Simulation summary

MACE-MPA-0 (machine-learned potential) run on Fe3Co2Mn (space group P-3m1) finished: formation energy = 0.0 eV per atom
PBE run on Ru2PS2Br (space group P2_1), (001) in-plane biaxial strain of +2.25%, no out-of-plane cell relaxation (remark: doubtful: the average over energy may be far from the value at the Fermi level itself, and can even change the other way) finished: density of states within about 0.4 eV of the Fermi level = 0.235 states/eV per atom
PET-MAD-S 1.6 (machine-learned potential) run on Ru3Pt (space group P-6m2), (0001) biaxial strain, ε = -1% finished: energy relative to the unstrained cell = 4.715 meV/atom, mean in-plane stress, positive in tension = -5.564 GPa
SevenNet-l3i5 (machine-learned potential) run on Fe2Co7Ni (space group P3m1) finished: formation energy = 0.0 eV per atom
LDA run on Pb2Ga2Te5 (space group P-3m1) finished: computed band gap = 0.0 eV
LAK run on Ga3AlBi4 (space group R3m) finished: density of states within about 0.2 eV of the Fermi level = 0.035 states/eV per atom
PBE run on cubic double perovskite ScPb2SbO6 finished: lowest optical phonon at the zone centre (negative if imaginary) = -136.1 cm⁻¹
PBEsol run on Pb3Si (space group P-6m2) finished: volume = 28 Å³ per atom
PBE run on KAsF6 (space group R-3) (remark: doubtful) finished: lattice constant a = 5.628 Å
GFN1-xTB (tight binding) run on B2NP (space group R3m), (11-20) biaxial strain, ε = +1.6% finished: lowest optical phonon at the zone centre (negative if imaginary) = 284.3 cm⁻¹
PBE run on Ga2AlPAs2 (space group P3m1), +1.2% uniaxial strain along [0001] finished: lowest optical phonon at the zone centre (negative if imaginary) = 61.08 cm⁻¹
HSE06@PBE run on RbGaO2 (space group Fd-3m), (001) in-plane biaxial strain of +2%, no out-of-plane cell relaxation finished: computed smallest direct gap = 4.006 eV
SevenNet-0 (machine-learned potential) run on MnCoSn (space group P6_3/mmc) finished: volume = 15 Å³ per atom
PBE+D3(BJ) run on LaLuO3 (space group P3m1) finished: formation energy = -3.4 eV per atom
PET-OMat-S (machine-learned potential) run on Mo3InSe3 (space group P63/m), +1.5% uniaxial strain along [11-20] finished: energy relative to the unstrained cell = 0.231 meV/atom, uniaxial stress, positive in tension = 0.253 GPa
MACE-MPA-0 (machine-learned potential) run on Bi2FeAlO6 (space group R3), uniaxial strain ∥ [0001]: +3% finished: energy relative to the unstrained cell = 5.225 meV/atom, uniaxial stress, positive in tension = 4.385 GPa
PBEsol run on InGaSe3, sheet, +2% uniaxial strain in its plane, at right angles to a shortest lattice vector (remark: doubtful) finished: electron affinity = 5.8 eV
PBE run on NaBaTiBiO6 (space group F-43m), under uniaxial strain of +2% in the [001] direction, other dimensions fixed finished: energy relative to the unstrained cell = 3.855 meV/atom, uniaxial stress, positive in tension = 4.637 GPa
EAM (force field) run on CoPt3Cu2 (space group P3m1), (11-20) biaxial strain, ε = -1.5% finished: energy relative to the unstrained cell = 4.997 meV/atom, mean in-plane stress, positive in tension = -4.079 GPa
PBE run on SnCoPF (space group P4/mmm) (remark: without LO-TO splitting) finished: highest zone-center phonon = 353 cm⁻¹
PW91 run on cubic BAs finished: computed smallest direct gap = 3.289 eV; vs experiment: smallest direct gap 4.12 eV (298 K, ellipsometry)
LDA run on In2GaAlO6 (space group Cm), +3% biaxial strain in the (001) plane, other dimensions held (remark: doubtful) finished: hole mass (harmonic mean over directions) = 1.892 m_e
PBEsol run on wurtzite AlSb (space group P6_3mc), shear strain of +1.5% between the [1-100] and [0001] directions finished: lowest optical phonon at the zone centre (negative if imaginary) = 43.96 cm⁻¹
PET-OMat-S (machine-learned potential) run on tetragonal LaC2 finished: bulk modulus = 90 GPa; vs experiment: bulk modulus 76.3 GPa (tetragonal CaC2-type, 300 K, synchrotron powder XRD in diamond anvil cell)
PBE run on HfPt3Si4 (space group Pm) finished: computed band gap = 0.0 eV
PBEsol run on HgTiCO (space group P3m1), lattice parameters set to HgZrCO values (remark: without LO-TO splitting) finished: highest zone-center phonon = 688 cm⁻¹
PBE+D3(BJ) run on Bi2Sr2CaCu2O8 (space group I4/mmm) finished: lattice constant a = 3.724 Å, lattice constant c = 30.97 Å, density = 6.869 g/cm³, mean distance to the nearest neighbour = 2.154 Å; vs experiment: a = 3.82, c = 30.68 Å (tetragonal, ceramic, tetragonal subcell, X-ray powder diffraction), density 6.4 g/cm³ (2212)
PBE run on CaFe2Ga6Al3 (space group P6/mmm) finished: largest spin moment on one atom = 0.710 μB
PBE run on VMn3O8 (space group Pmmm), (010) biaxial strain, ε = +1% finished: density of states within about 0.4 eV of the Fermi level = 0.253 states/eV per atom, spin polarisation near the Fermi level = 31.62 %, largest spin moment on one atom = 2.447 μB, energy relative to the unstrained cell = 2.985 meV/atom, mean in-plane stress, positive in tension = 5.029 GPa
PBE+U run on Cs2CdNiF6 (space group P4/mmm) finished: lattice constant a = 4.419 Å, lattice constant c = 8.789 Å
PBE+U run on Sr3B2Cr3O12 (space group P-62m) finished: volume = 12 Å³ per atom
r²SCAN run on HfZr3Si4S4 (space group I4mm) finished: lattice constant a = 5.016 Å, lattice constant c = 16.17 Å, density = 5.654 g/cm³, mean distance to the nearest neighbour = 2.606 Å